When KLaHf2O6 (P4/mmm) (at 1.5 GPa) is calculated with HSE06@PBE, the computed band gap is 5.26 eV.
We ran SevenNet-0 (machine-learned potential) on CaHgOS (P63mc) (-1.6% biaxial strain in the (0001) plane) (remark: without LO-TO splitting) and found that its highest zone-center phonon is 467 cm-1.
When monoclinic ordered Ge0.5Si2.5N4 (#6) (-0.5% (010) biaxial strain) is calculated with GFN1-xTB (tight binding), the computed band gap is 4.04 eV.
We ran LDA on trigonal ZrSSe (#156) (remark: doubtful: the gap is so narrow that the bands may be crossed or inverted) and found that its computed smallest direct gap is 0.646 eV.
We ran LDA on a sheet of BiSbS3 (remark: doubtful) and found that its ionization potential is 6.23 eV.
When monoclinic Ni3GeSi2 (#11) is calculated with LDA (remark: doubtful: it includes the strain energy of another functional's geometry), the formation energy is -0.43 eV/atom.
We ran PBE on VNiTa2Si2 (Amm2) (at 6 GPa) and found that its volume is 14.0 Å³/atom.
When monoclinic LaYSc2O6 (#8) (ε_[100] = +1.5%, uniaxial) is calculated with r2SCAN, the longest distance from Y to its first shell of neighbours is 2.448 Å and the mean transverse strain is -0.283 %.
We ran rev-vdW-DF2 on monoclinic ordered W0.5Mo0.5S2 (#6) and found that its volume is 18.2 Å³/atom.
We ran MACE-MPA-0+D3(BJ) (machine-learned potential) on trigonal BaSr2Ti3O9 (#164) and found that its lowest optical phonon at the zone centre (negative if imaginary) is -118.8 cm⁻¹.
When SiO2 (C2221) (+1% biaxial strain in the (001) plane) is calculated with r2SCAN, the computed smallest direct gap is 6.272 eV. When unstrained SiO2 (P42/mnm) is measured, the optical gap is 8.75 eV (single crystal, 290 K, optical absorption threshold).
We ran PBE+D3(BJ) on tetragonal CdSn2ZnO4 (#99) and found that its volume is 15.3 Å³/atom.
We ran PBEsol on rhombohedral ScCu3Se3 (#148) (+3% equibiaxial strain in (0001), other strain components zero) and found that its hole mass (harmonic mean over directions) is 0.265 m_e, its energy relative to the unstrained cell is 15.71 meV/atom and its mean in-plane stress, positive in tension is 4.487 GPa.
When rhombohedral Co3NiCu (#160) (+1.6% strain along [0001], no Poisson relaxation) is calculated with SevenNet-0 (machine-learned potential), the energy relative to the unstrained cell is 2.562 meV/atom and the uniaxial stress, positive in tension is 4.543 GPa.
We ran mBJ on rhombohedral ordered CdS0.6Se0.4 (#160) (pressure: 8 GPa) and found that its hole mass (harmonic mean over directions) is 0.482 m_e.
When monoclinic ZrVMoSi6 (#3) is calculated with MACE-MPA-0 (machine-learned potential), the shear modulus (Hill average) is 122.7 GPa, the Young's modulus (Hill average) is 300.2 GPa, the Poisson's ratio (Hill average) is 0.224, the longitudinal speed of sound in a polycrystal is 8.083 km/s, the transverse speed of sound in a polycrystal is 4.822 km/s and the elastic Debye temperature is 655.9 K.